Computed values

Crystal; Space group; measured; Functional; Volume [Å³ per atom]
monoclinic BaSrPtO₃; No. 12; -; DFT-PBEsol; 16.0
ReCr5; P-1; -; PET-OMat-S (machine-learned potential); 12.2
tetragonal Ta₂MnIn; No. 123; -; MACE-MPA-0 (machine-learned potential); 16.8
monoclinic Sc₆Mn₃AlGa₂C₃; No. 12; -; DFT-PBEsol; 14.8
trigonal Ba₃Ta₂TiO₉; No. 164; -; DFT-PBEsol; 13.2
monoclinic Al₄GaP₂As₃; No. 8; -; DFT-r2SCAN; 21.8
tetragonal PtAu₃; No. 139; -; EAM (force field); 17.2
triclinic MgAuInTe₃; No. 1; -; DFT-PBEsol; 32.9
BaMg2AgSi; I4mm; -; DFT-r2SCAN; 25.2
tetragonal Cu₂InAlTe₄; No. 121; -; Hartree-Fock; 33.0
monoclinic TaPtSi; No. 11; -; SOGGA; 15.0
monoclinic In₃GaSe₃S; No. 6; -; SevenNet-l3i5+D3(BJ) (machine-learned potential); 27.7
rhombohedral MgY₂Ni₉; No. 160; -; DFT-HSE06; 14.1
tetragonal CaNiGe; No. 129; -; DFT-r2SCAN; 19.1
triclinic Y₄Hf₂ZrO₁₂; No. 1; -; SevenNet-l3i5+D3(BJ) (machine-learned potential); 13.3
tetragonal Nb₂FeNiSn₂; No. 122; -; DFT-HSE06; 17.3
MoOI4; P1; -; vdW-DF-C09; 29.0
tetragonal MnCo₄Ga₅; No. 123; -; DFT-PBEsol; 11.7
triclinic FePt₃Cu₄; No. 2; -; PET-OMat-S (machine-learned potential); 13.5
monoclinic SiGeBi₆O₁₄; No. 5; -; DFT-PBEsol; 13.4
Ir8Te9S3; P1; -; PET-OMAD-S+D3(BJ) (machine-learned potential); 20.2
tetragonal Pt₈Sn; No. 139; -; SevenNet-l3i5 (machine-learned potential); 16.2
trigonal Sr₄Ir₂O₉; No. 164; -; DFT-PBEsol; 14.4
2H-BaNiO3; P63/mmc; volume 13.20 Å³/atom (diffraction); DFT-HSE06; 13.2
Sr2GeO4; I4/mmm; -; DFT-PBEsol; 12.9
orthorhombic RbAgO₂; No. 63; -; DFT-HSE06; 21.6
tetragonal Cu₄Ge; No. 87; -; r²SCAN+SOC; 12.2
hexagonal FePtMn₆; No. 187; -; PET-OMat-S (machine-learned potential); 11.5
orthorhombic La₆Ru₆ZnCd₂; No. 71; -; DFT-r2SCAN; 22.6
orthorhombic MoCo₂Ni; No. 69; -; DFT-PBEsol; 11.3
Rh2O3; Pbcn; -; DFT-HSE06; 10.0
triclinic Ta₁₀IrPd; No. 2; -; DFT-PBEsol; 17.0